DFT results

ordered Zr0.5Ti0.5N [#123] by DFT (PBEsol) (remark: without LO-TO splitting) → highest-frequency Γ mode without LO–TO splitting 582 cm⁻¹
Zr4GeAs7 [Pm] by PET-MAD-S 1.6 (machine-learned potential) (remark: without LO-TO splitting) → highest-frequency Γ mode without LO–TO splitting 251 cm⁻¹
Zr4CP4 [#139] by DFT (PBEsol) (remark: without LO-TO splitting) → highest-frequency Γ mode without LO–TO splitting 405 cm⁻¹
Al5InP2As4 [#25] by GFN1-xTB (tight binding) (remark: without LO-TO splitting) → highest-frequency Γ mode without LO–TO splitting 404 cm⁻¹
AgScS2 [R3m] by r2SCAN meta-GGA (remark: without LO-TO splitting) → highest-frequency Γ mode without LO–TO splitting 367 cm⁻¹
As2Te3 (arsenic(III) telluride) [#12] by r2SCAN+rVV10 (remark: without LO-TO splitting) → highest-frequency Γ mode without LO–TO splitting 203 cm⁻¹ [observed: highest zone-centre phonon = 200 cm⁻¹ (alpha, monoclinic, powder, 300 K, Raman spectroscopy)]
In8CdFe [#21] by SevenNet-l3i5 (machine-learned potential) (remark: doubtful: it relaxed to a cell whose proportions differ from the given one's by over 8%; without LO-TO splitting) → highest-frequency Γ mode without LO–TO splitting 158 cm⁻¹
pyrite-type magnesium difluoride by DFT (PBE) (remark: without LO-TO splitting) → highest-frequency Γ mode without LO–TO splitting 445 cm⁻¹ [observed: MgF2 (P42/mnm): highest zone-centre phonon = 515 cm⁻¹ (polarized Raman scattering at room temperature)]
ZrSiTe [P4/nmm], -0.5% biaxial strain in the (100) plane by r2SCAN+rVV10 (remark: without LO-TO splitting) → highest-frequency Γ mode without LO–TO splitting 343 cm⁻¹
Zn2Nb [#227] by DFT (PBE) (remark: without LO-TO splitting) → highest-frequency Γ mode without LO–TO splitting 323 cm⁻¹
ordered MoSe0.25Te1.75 [#156] by rVV10 (remark: without LO-TO splitting) → highest-frequency Γ mode without LO–TO splitting 293 cm⁻¹
hcp Cd [P63/mmc] by DFT (PBE) (remark: without LO-TO splitting) → highest-frequency Γ mode without LO–TO splitting 88 cm⁻¹
Ga3AsSb2 [#44] by MACE-MPA-0 (machine-learned potential) (remark: without LO-TO splitting) → highest-frequency Γ mode without LO–TO splitting 227 cm⁻¹
GaInPAs [#160], +1.5% [0001] uniaxial strain by r2SCAN meta-GGA (remark: without LO-TO splitting) → highest-frequency Γ mode without LO–TO splitting 316 cm⁻¹
TiN (titanium mononitride) by GFN1-xTB (tight binding) (remark: without LO-TO splitting) → highest-frequency Γ mode without LO–TO splitting 283 cm⁻¹
wurtzite zinc(II) sulfide, +2.4% [11-20] uniaxial strain by PET-OMAD-S (machine-learned potential) (remark: without LO-TO splitting) → highest-frequency Γ mode without LO–TO splitting 335 cm⁻¹ [observed: unstrained ZnS (F-43m): highest zone-centre phonon = 278 cm⁻¹ (at 16 K, by Raman scattering)]
Cd5HgS3Se3 [P3m1] by r2SCAN meta-GGA (remark: without LO-TO splitting) → highest-frequency Γ mode without LO–TO splitting 288 cm⁻¹
HgO (mercury oxide) [#186] by PET-OMAD-S (machine-learned potential) (remark: doubtful: it relaxed to a cell whose proportions differ from the given one's by over 8%; without LO-TO splitting) → highest-frequency Γ mode without LO–TO splitting 282 cm⁻¹
ordered PbGe0.5Sn0.5 [#156] by DFT (PBE) (remark: without LO-TO splitting) → highest-frequency Γ mode without LO–TO splitting 177 cm⁻¹
PbBrI [P3m1] by DFT-LDA (remark: without LO-TO splitting) → highest-frequency Γ mode without LO–TO splitting 123 cm⁻¹
ZnGa2 [P4/mmm] by PET-OMat-S (machine-learned potential) (remark: without LO-TO splitting) → highest-frequency Γ mode without LO–TO splitting 198 cm⁻¹
L12-ordered PtFe3, +2% (001) biaxial strain by DFT (PBE) (remark: without LO-TO splitting) → highest-frequency Γ mode without LO–TO splitting 271 cm⁻¹
ordered Ge0.25Si0.75 [#12], at 3 GPa by GFN1-xTB (tight binding) (remark: without LO-TO splitting) → highest-frequency Γ mode without LO–TO splitting 470 cm⁻¹ [observed: Ge0.25Si0.75 (diamond-type random alloy, Fd-3m): highest zone-centre phonon = 502 cm⁻¹ (film, 300 K, Raman scattering)]
ordered RuGe0.5Si0.5 [#123] by PET-OMat-S (machine-learned potential) (remark: without LO-TO splitting) → highest-frequency Γ mode without LO–TO splitting 264 cm⁻¹
AgInB2C2 [#164] by PET-OMat-S (machine-learned potential) (remark: without LO-TO splitting) → highest-frequency Γ mode without LO–TO splitting 981 cm⁻¹
ordered Si0.5Sn0.5 [#119] by GFN1-xTB (tight binding) (remark: without LO-TO splitting) → highest-frequency Γ mode without LO–TO splitting 414 cm⁻¹
CuW2Ti2 [#8] by MACE-MPA-0 (machine-learned potential) (remark: without LO-TO splitting) → highest-frequency Γ mode without LO–TO splitting 237 cm⁻¹
B2 silver monofluoride by DFT-LDA (remark: without LO-TO splitting) → highest-frequency Γ mode without LO–TO splitting 184 cm⁻¹ [observed: AgF (NaCl structure, Fm-3m): zone-centre TO phonon = 170 cm⁻¹]
4H-carborundum, +2.4% (0001) biaxial strain by EDIP (force field) (remark: without LO-TO splitting) → highest-frequency Γ mode without LO–TO splitting 1087 cm⁻¹ [observed: unstrained SiC (3-layer polytype, F-43m): highest zone-centre phonon = 795 cm⁻¹ (Raman)]
AlGa2As3 [#156] by DFT (PBEsol) (remark: without LO-TO splitting) → highest-frequency Γ mode without LO–TO splitting 363 cm⁻¹
CuSbF2Cl2 [#99] by DFT-LDA (remark: doubtful; without LO-TO splitting) → highest-frequency Γ mode without LO–TO splitting 390 cm⁻¹
ordered Mg0.5Zn0.5O [#123], +3% (001) biaxial strain by LAK (remark: doubtful; without LO-TO splitting) → highest-frequency Γ mode without LO–TO splitting 559 cm⁻¹